Calculated properties

InMo6S8 (space group R-3), (10-11) surface by r2SCAN -> E_vac − EF 4.87 eV
Ta2HfN(1 1 0) surface (space group P4/nmm, tetragonal) by PBEsol -> E_vac − EF 4.06 eV
PtZrGe2(1 1 3) surface (space group P4/nmm, tetragonal) by r2SCAN -> E_vac − EF 4.35 eV
BiBaO3(1 0 0) surface (space group Pm-3m, cubic) by r2SCAN -> E_vac − EF 4.76 eV
PdK6Ge2(10-11) surface (space group R-3m, rhombohedral) by r2SCAN -> E_vac − EF 1.83 eV
ThSi (space group Pnma), (211) surface by r2SCAN -> E_vac − EF 3.13 eV
Ni7Ge4(1 1 1) surface (space group Cmcm, orthorhombic), no spin by r2SCAN -> E_vac − EF 4.80 eV
Fe2MgCu3O8(10-14) surface (space group R-3m, rhombohedral) by r2SCAN+U+rVV10 -> E_vac − EF 5.55 eV
Al18Ni9Mn8Mo(1 0 -1) surface (space group C2/m, monoclinic) by r2SCAN -> E_vac − EF 4.59 eV
GaZnZr6(1 1 0) surface (space group Pm-3, cubic) by r2SCAN -> E_vac − EF 3.55 eV
Ir3Ca5O12(10-10) surface (space group P-62m, hexagonal) by r2SCAN -> E_vac − EF 5.16 eV
CuCoZr4(3 3 2) surface (space group I422, tetragonal) by r2SCAN -> E_vac − EF 3.84 eV
α-Ta(1 0 0) surface by r2SCAN+D4 -> E_vac − EF 3.78 eV; vs experimental value: work function 4.1 eV (single crystal, (100) face, value recommended in a review of measurements)
Ta3PdS6(0001) surface (space group P6_322, hexagonal) by r2SCAN+rVV10 -> E_vac − EF 4.99 eV
B2 ZrRu (space group Pm-3m), (211) surface by r2SCAN -> E_vac − EF 3.30 eV
CoThBC(1 1 2) surface (space group P4/nmm, tetragonal), no spin by r2SCAN -> E_vac − EF 2.88 eV
cubic Laves phase Mo2Zr(1 1 1) surface by r2SCAN -> E_vac − EF 3.09 eV
AlAuV6(2 0 1) surface (space group Pm-3, cubic) by r2SCAN -> E_vac − EF 4.30 eV
Ga3Gd(20-21) surface (space group P6_3/mmc, hexagonal) by r2SCAN -> E_vac − EF 4.01 eV
Mn3Ti2Si(10-12) surface (space group P6_3/mmc, hexagonal) by r2SCAN -> E_vac − EF 3.68 eV
TbNi4Si (space group Cmmm), (041) surface, no spin by r2SCAN -> E_vac − EF 3.94 eV
L21 VFe2Si(1 1 0) surface by r2SCAN -> E_vac − EF 4.63 eV
AgPt4(1 0 1) surface (space group I4/m, tetragonal) by r2SCAN -> E_vac − EF 5.12 eV
ordered VW0.5Mo0.5(1 1 0) surface (space group F-43m, cubic) by r2SCAN -> E_vac − EF 4.78 eV
Pr2CdSi2 (space group P4/mbm), (110) surface by r2SCAN -> E_vac − EF 3.49 eV
Sn2Th3N2(0 0 1) surface (space group C2/m, monoclinic) by r2SCAN+rVV10 -> E_vac − EF 4.18 eV
Pr3Si2 (space group P4/mbm), (111) surface by r2SCAN -> E_vac − EF 3.46 eV
ZrPtZn5 (space group P4/mmm), (001) surface by r2SCAN -> E_vac − EF 4.15 eV
GaSrGe(10-14) surface (space group P6_3/mmc, hexagonal) by r2SCAN -> E_vac − EF 3.44 eV
1T-TiTe2 (space group P-3m1), (0001) surface by r2SCAN+D4 -> E_vac − EF 4.99 eV; vs experimental value: TiTe2 (1T-CdI2 type, P-3m1): work function 5.5 eV ((001) face, very-low-energy electron diffraction)
MgCuIn (space group F-43m), (110) surface by r2SCAN+rVV10 -> E_vac − EF 4.08 eV
Ru2Ta(1 0 3) surface (space group Pnma, orthorhombic) by r2SCAN -> E_vac − EF 4.26 eV